Within PBE, PtCu2 (#12) is found to have a volume per atom of 13.3 Å3/atom.
Within r²SCAN, BaSrMn2O6 (#187) (-2.4% strain applied along the [1-100] axis) (remark: not the ground state) is found to have a volume per atom of 13.0 Å3/atom.
LiRhAl2 (Fm-3m) was studied in optB86b-vdW, where its volume per atom equals 13.6 Å3/atom. Measurements on it find a volume of 13.35 Å³/atom (diffraction).
Within rVV10, OsIrSe4 (#10) (under 3 GPa) is found to have a volume per atom of 20.3 Å3/atom.
Zn2NCl (#156) (+2% (0001) biaxial strain) was studied in SevenNet-0+D3(BJ) (machine-learned potential), where its volume per atom equals 17.5 Å3/atom.
Sr2HfRuO6 (C2/m) (+1.5% biaxial strain in the (001) plane) was studied in MACE-MPA-0 (machine-learned potential), where its volume per atom equals 13.5 Å3/atom.
Al2SeS (P-6m2) was studied in PBE+D3(BJ), where its volume per atom equals 23.0 Å3/atom.
Zn3B2Ge3C2 (P-6m2) was studied in PBE, where its volume per atom equals 13.3 Å3/atom.